We ran DFT-PBEsol on WMo5Al2 in P-4m2 and found that its phonon-limited resistivity at 300 K is 21 μΩ cm.
When Mg2CdZn2Se5 in R3m (+1% biaxial strain in the (0001) plane) is calculated with PBEsol+D3(BJ), the calculated band gap is 1.3 eV.
When rhombohedral S in R-3 (under an applied pressure of 0.5 GPa) is calculated with HSE06+D3, the change in volume is -6.529 %.
We ran optB88-vdW on TaNO in I41md and found that its formation energy is -2.3 eV/atom.
When CsClF6 in R-3 ((0001) in-plane biaxial strain of -0.8%) is calculated with r2SCAN+D3(BJ)-ATM (remark: without LO-TO splitting), the highest zone-center phonon frequency is 577 cm-1.
When Ti4InC2P in P-6m2 is calculated with OFR2, the formation energy is -1.0 eV/atom.
When TiVW6 in P4/mmm is calculated with DFT-PBEsol, the phonon-limited resistivity at 300 K is 5 μΩ cm.
When orthorhombic WP ((010) in-plane biaxial strain of +1%) is calculated with r2SCAN-L, the density of states within about 0.2 eV of the Fermi level is 0.459 states/eV per atom, the energy relative to the unstrained cell is 3.897 meV/atom and the mean in-plane stress, positive in tension is 4.377 GPa.
When Ge3Si3C2 in R3m is calculated with optB88-vdW (remark: doubtful: it includes the strain energy of another functional's geometry), the formation energy is 0.5 eV/atom.
We ran DFT (r2SCAN) on Nb3Co2Cu in P-3m1 (+1% uniaxial strain parallel to [11-20]) and found that its mean transverse strain is -0.320 %.
When LaAlO3 in Imma is calculated with DFT-PBEsol (remark: without LO-TO splitting), the highest zone-center phonon frequency is 755 cm-1.
When Pb4S2SeTe in P4mm is calculated with SevenNet-0 (machine-learned potential) (remark: without LO-TO splitting), the highest zone-center phonon frequency is 194 cm-1.
We ran DFT (r2SCAN) on 3C-AlN (remark: without LO-TO splitting) and found that its highest zone-center phonon frequency is 667 cm-1. In experiments on AlN (F-43m), the highest zone-centre phonon is 646 cm⁻¹ (film, infrared spectroscopic ellipsometry).
We ran MACE-MPA-0 (machine-learned potential) on LiCdInSe3 in Cm (remark: without LO-TO splitting) and found that its highest zone-center phonon frequency is 359 cm-1.
When NbNi2Cu in P4/mmm (fixed NbIr2Cu cell) is calculated with HISS, the density of states within about 0.2 eV of the Fermi level is 0.490 states/eV per atom, the spin polarisation near the Fermi level is 10.62 % and the largest spin moment on one atom is 1.075 μB.
We ran DFT (r2SCAN) on cubic LaH2 ((110) in-plane biaxial strain of +3%) and found that its density is 4.927 g/cm³, its mean distance to the nearest neighbour is 2.474 Å, its shortest distance from La to its first shell of neighbours is 2.474 Å, its longest distance from La to its first shell of neighbours is 2.508 Å and its strain normal to the (110) plane is -1.569 %. Experimentally, unstrained LaH2 (fcc, Fm-3m) has a density of 5.14 g/cm³.
When SrPdO3 in P6322 is calculated with SevenNet-0 (machine-learned potential), the volume is 16 Å³/atom.
We ran DFT (r2SCAN) on BaSc3Al8 in P3m1 and found that its density of states within about 0.4 eV of the Fermi level is 0.551 states/eV per atom.
When CdHg2Zn2Se5 in R3m is calculated with DFT-PBEsol, the formation energy is -0.4 eV/atom.
We ran r2SCAN+SOC on CaCuO2 in P4/mmm and found that its density of states within about 0.2 eV of the Fermi level is 0.172 states/eV per atom.
When Cs2SrF4 in I4/mmm (at 1 GPa) is calculated with hybrid DFT (HSE06), the change in volume is -2.943 %.
When fcc Pt is calculated with r2SCAN+SOC, the volume is 15 Å³/atom. In the lab, it shows a volume of 15.08 Å³/atom (diffraction).
We ran DFT (r2SCAN) on YLuHgO2 in I4mm (fixed YLuAgO2 cell) and found that its mean distance to the nearest neighbour is 2.415 Å and its mean distance from the Hg site to its 22 nearest neighbours is 3.548 Å.
We ran hybrid DFT (HSE06) on GaCuOS in R-3m (remark: doubtful: it includes the strain energy of another functional's geometry) and found that its formation energy is -0.8 eV/atom.